In the lab, Bi2GeO5 (Cmc21) shows a volume of 14.46 Å³/atom (diffraction). With MACE-MPA-0 (machine-learned potential), we obtain for Bi₂GeO₅ in Cmc2₁ a mean atomic volume of 15.2 A^3/atom.
Calculations on Mg₅SeTe₄ in I4̄m2 (-2% (001) biaxial strain) with PBEsol+SOC yield a mean atomic volume of 31.4 A^3/atom.
With r2SCAN, we obtain for Mo₂BaO₄ in Cmcm a mean atomic volume of 12.5 A^3/atom.
With HSE06, we obtain for RhNi₃Ta₂ in R3̄m a mean atomic volume of 13.3 A^3/atom.
With rSCAN, we obtain for SnNiTe₂ in R3̄m a mean atomic volume of 24.0 A^3/atom.
As measured, In2SrO4 (Pnma) has a volume of 13.10 Å³/atom (diffraction). With PBEsol, we obtain for In₂SrO₄ in Cmcm a mean atomic volume of 13.3 A^3/atom.
Calculations on Zn₂Mg₃O₅ in R3̄m (-0.8% (0001) biaxial strain) with PET-OMAD-S (machine-learned potential) yield a mean atomic volume of 9.4 A^3/atom.
Calculations on Ga₂InPd₂Sc in P3̄m1 with r2SCAN+D3(BJ) yield a mean atomic volume of 16.9 A^3/atom.
Calculations on MgCs₂I₃Br in Immm with PET-OMAD-S (machine-learned potential) yield a mean atomic volume of 41.6 A^3/atom.
With PBEsol, we obtain for Nb3V in Cmcm a mean atomic volume of 16.4 A^3/atom.
Calculations on Ta₃HfN₄ in Pmmm with LDA yield a mean atomic volume of 10.5 A^3/atom.
Experiment gives TiRh (P4/mmm) a volume of 14.60 Å³/atom (diffraction). With MACE-MPA-0 (machine-learned potential), we obtain for B2 TiRh in Pm-3m a mean atomic volume of 15.0 A^3/atom.
Calculations on Sn₄SSe₂Te in P4/mmm with SevenNet-l3i5 (machine-learned potential) yield a mean atomic volume of 28.3 A^3/atom.
With revTPSS, we obtain for NiRhP in P4/nmm a mean atomic volume of 11.7 A^3/atom.
With HSE06, we obtain for SnTiScN in P3̄m1 a mean atomic volume of 15.5 A^3/atom.
Calculations on Al₂InAs₃ in Imm2 with GFN1-xTB (tight binding) yield a mean atomic volume of 22.8 A^3/atom.
Calculations on Y2O2Se in P-3m1 (-3% uniaxial strain along [11-20]) with r2SCAN yield a mean atomic volume of 17.1 A^3/atom.
With r2SCAN, we obtain for SrPb3S4 in Pm-3m a mean atomic volume of 26.9 A^3/atom.
Calculations on NaLi2N9 in C2/m with PET-OMAD-S (machine-learned potential) yield a mean atomic volume of 12.0 A^3/atom.
Calculations on In₃Ti₄ in P6/mmm with optB86b-vdW yield a mean atomic volume of 18.9 A^3/atom.
Measurements on Ag3PS4 (Pmn21) find a volume of 21.32 Å³/atom (diffraction). Calculations on Ag₃PS₄ in Pmn2₁ with r2SCAN yield a mean atomic volume of 21.5 A^3/atom.
With SevenNet-l3i5+D3(BJ) (machine-learned potential), we obtain for CsNaHgO2 in I4mm a mean atomic volume of 23.9 A^3/atom.
With SevenNet-l3i5 (machine-learned potential), we obtain for TiAg₂BaF₈ in P2/m (under 2 GPa pressure) a mean atomic volume of 15.9 A^3/atom.
With AM05, we obtain for VP₂ in P6/mmm a mean atomic volume of 12.4 A^3/atom.
With MACE-MPA-0 (machine-learned potential), we obtain for RuSr₂N₂ in I4/mmm a mean atomic volume of 19.4 A^3/atom.
Measurements on SrCN2 (R-3m) at ambient pressure find a volume of 17.12 Å³/atom (293 K, diffraction). With TPSS, we obtain for β-SrCN2 in R-3m (at 8 GPa) a mean atomic volume of 15.7 A^3/atom.
In experiments on unstrained AgTi3 (P4/mmm), the volume is 17.31 Å³/atom (diffraction). Calculations on AgTi₃ in Pm3̄n (-3% (001) biaxial strain) with OFR2 yield a mean atomic volume of 15.8 A^3/atom.
Calculations on Ga5AlP2As4 in R3 with LDA yield a mean atomic volume of 21.4 A^3/atom.
Calculations on CuCaTeF in P4/nmm with r2SCAN yield a mean atomic volume of 18.8 A^3/atom.
Calculations on LuScTe2BrCl in Pmm2 (-1.5% biaxial strain in the (001) plane) with HSE06+D3 yield a mean atomic volume of 31.2 A^3/atom.
Calculations on ZnMg₄S₃Se₂ in R3m with r2SCAN+SOC yield a mean atomic volume of 23.4 A^3/atom.
Calculations on Ba2HgP2 in I4/mmm with HSE06 yield a mean atomic volume of 35.6 A^3/atom.